{"formula": "Ca1 Cu4 P2", "sg": "No. 166", "xc": "PBEsol", "elastic constant C33 [GPa]": 148.8, "elastic constant C44 [GPa]": 36.21, "Poisson's ratio (Hill)": 0.346, "isotropic aggregate VP [km s⁻¹]": 5.095, "polycrystalline transverse sound velocity [km s⁻¹]": 2.471, "Debye temperature (elastic) [K]": 340.3}
{"formula": "MgNb2O6", "sg": "C2/m", "xc": "HSE06", "computed minimum direct band gap [eV]": 5.629, "hole eff. mass (directional harmonic avg.) [m_e]": 2.336, "expt.": "MgNb2O6 (Pbcn): optical gap 4.2 eV (single crystal, 15 K, optical absorption edge)"}
{"formula": "Ag1 Sn1 Sr1", "sg": "No. 194", "xc": "HSE06", "V/N [Å³/atom]": 27.9}
{"formula": "MoNb2W3", "sg": "P4/mmm", "xc": "PET-MAD-S 1.6 (machine-learned potential)", "VRH shear modulus G [GPa]": 71.40, "Young's modulus E in the Hill approximation [GPa]": 189.0, "elastic constant C11 [GPa]": 279.2, "elastic constant C12 [GPa]": 127.2, "elastic constant C13 [GPa]": 129.8, "elastic constant C33 [GPa]": 274.4}
{"formula": "Al2 Bi3 In3 P2", "sg": "No. 160", "xc": "HSE06", "E_f [eV per atom]": -0.08}
{"formula": "Ba2BiTaO6", "sg": "C2/m", "case": "+1% biaxial strain in the (100) plane", "xc": "PET-OMat-S (machine-learned potential)", "V/N [Å³/atom]": 16.4}
{"formula": "Ce2 H4 Te1", "sg": "No. 166", "xc": "mBEEF", "average DOS within approximately ±0.2 eV of the Fermi level [states/eV per atom]": 1.875, "DOS spin polarization near EF [%]": 100, "highest spin moment of any atom [μ_B]": 0.904}
{"formula": "Ca1 Cd2 S4 Zn1", "sg": "No. 160", "xc": "r2SCAN", "hole eff. mass (directional harmonic avg.) [m_e]": 0.663}
{"formula": "ordered Mg0.4Cd0.6Se", "sg": "No. 166", "case": "lattice fixed to that of Mg2Cd3S5", "xc": "optB88-vdW", "computed VBM–CBM gap [eV]": 0.33}
{"formula": "Co2 Mn1 Sc2 Sn1", "sg": "No. 164", "xc": "PBEsol", "average DOS within approximately ±0.2 eV of the Fermi level [states/eV per atom]": 0.896, "DOS spin polarization near EF [%]": -28.27, "VRH shear modulus G [GPa]": 55.78, "Young's modulus E in the Hill approximation [GPa]": 142.7, "elastic constant C11 [GPa]": 184.5, "elastic constant C12 [GPa]": 73.98}
{"formula": "Al2 B1 P3", "sg": "No. 156", "xc": "r2SCAN", "remark": "without LO-TO splitting", "highest optical phonon frequency at Γ [1/cm]": 712}
{"formula": "ScLiGaAl", "sg": "Pmmm", "xc": "PBEsol", "polycrystalline transverse sound velocity [km s⁻¹]": 3.516, "Debye temperature (elastic) [K]": 452.3}